First-principles data

compound	symmetry	theory	result	measured
RbU(BO3)2	R-3	r2SCAN+U	stiffness coefficient c$_{11}$ 133 GPa; stiffness coefficient c$_{12}$ 28.1 GPa; stiffness coefficient c$_{13}$ 31.6 GPa; stiffness coefficient c$_{33}$ 32.3 GPa; stiffness coefficient c$_{44}$ 12.3 GPa; stiffness coefficient c$_{14}$ 4.0 GPa	-
Y$_{7}$SbSe$_{5}$	Cmcm, #63	r2SCAN+rVV10	average Bader volume per Y atom 18.0 Å3; average Bader volume per Sb atom 42.9 Å3; average Bader volume per Se atom 31.4 Å3	-
PuSn$_{2}$F$_{8}$	C2/m, #12	r2SCAN+rVV10	net magnetic moment μ 0.36 μB per atom	-
Rb$_{2}$IF$_{5}$	P$\bar{1}$, #2	r2SCAN meta-GGA	EFG V$_{zz}$ (Rb) 2.37 ×10²¹ V/m²; asymmetry parameter of the electric field gradient at Rb 0.13; magnitude of C$_{Q}$(Rb) 7.66 MHz; highest NQR transition frequency for Rb 3.84 MHz; EFG V$_{zz}$ (I) -224 ×10²¹ V/m²; asymmetry parameter of the electric field gradient at I 0.02	-
UTe2I2	C2/m, monoclinic	r2SCAN+rVV10	effective mass of holes at 14° to the bc-plane normal 5.2 mₑ; hole eff. mass (14° from c) 7.2 mₑ; hole mass along the b-axis 24 mₑ	-
LaAg$_{5}$S$_{4}$	C2/m, #12	r2SCAN meta-GGA	energy separation ΔE to the next valence band 0.08 eV	-
Ce$_{6}$TaO$_{12}$	R$\bar{3}$, #148	r2SCAN+U	ΔE$_{f}$ -3.79 eV/atom	-
orthorhombic ReO$_{2}$	-	r2SCAN meta-GGA	bulk-to-shear modulus ratio 1.74; longitudinal acoustic velocity 6.67 km/s; shear wave velocity 3.80 km/s; average sound velocity 4.23 km/s; θ$_{D}$ 576 K; minimal lattice thermal conductivity (k$_{min}$) 1.7 W/m-K	Debye temperature = 560 K (by low-temperature heat capacity, on a single crystal)
YCuAl	P$\bar{6}$2m, #189	r2SCAN meta-GGA	average Bader volume per Y atom 16.0 Å3; average Bader volume per Cu atom 23.9 Å3; average Bader volume per Al atom 17.2 Å3	-
double perovskite Ca$_{2}$MnReO$_{6}$	P2$_{1}$/c, #14	HSE06 hybrid DFT	calculated smallest direct band-gap energy E$_{g}$,dir 1.37 eV	-
ordered Cs1.5K0.5ZnCl4	P-3m1	r2SCAN+rVV10	m$_{n}$* parallel to the (001) plane 0.44 mₑ; effective electron mass in the c direction 0.42 mₑ	-
MnP-type RuAs	-	r2SCAN meta-GGA	net magnetic moment μ 0.00 μB per atom	-
Ag$_{2}$BiSbTe$_{4}$	P2/m, #10	r2SCAN+rVV10	imaginary part of the interband dielectric function at 0.5 eV 0.84; imaginary part of the interband dielectric function at 0.75 eV 1.1; imaginary part of the interband dielectric function at 1 eV 2.6; imaginary part of the interband dielectric function at 1.25 eV 17; imaginary part of the interband dielectric function at 1.5 eV 50; imaginary part of the interband dielectric function at 2 eV 81	-
KFeTi$_{2}$O$_{6}$	C2/c, #15	r2SCAN+U	effective mass of holes at 6° to the bc-plane normal 5.5 mₑ; hole mass along the b-axis 13 mₑ; hole eff. mass (6° from c) 20 mₑ	-
BaCu$_{2}$Se$_{2}$	Pnma, #62	HSE06 hybrid DFT	calculated smallest direct band-gap energy E$_{g}$,dir 1.69 eV; calculated band gap with SOC 1.68 eV	band gap = 1.63 eV (diffuse reflectance)
La$_{6}$Ag$_{3}$N$_{2}$	I4/mmm, #139	r2SCAN meta-GGA	ρλ product along the least favorable axis 123 ×10⁻¹⁶ Ω m²	-